Compound	Space group	Case	Functional	Remark	Result	observed
C20H14S2	P21/c	under 4 GPa	SCC-DFTB+LJ (tight binding)	doubtful	m_h* (harmonic average over directions) 4.403 mₑ	-
C2F6Hg2O6S2	P-1	under 3 GPa	HSE06+D3(BJ)	-	cell volume per atom 13 A^3/atom	C2F6Hg2O6S2 (P-1) at ambient pressure: volume 15.53 Å³/atom (diffraction)
FeHfLiO6Sn	R3	-	PBEsol	not the ground state	E_f -2.2 eV atom⁻¹	-
CrF6Pt	P-1	-	SevenNet-0 (machine-learned potential)	doubtful	K_0 37 GPa	-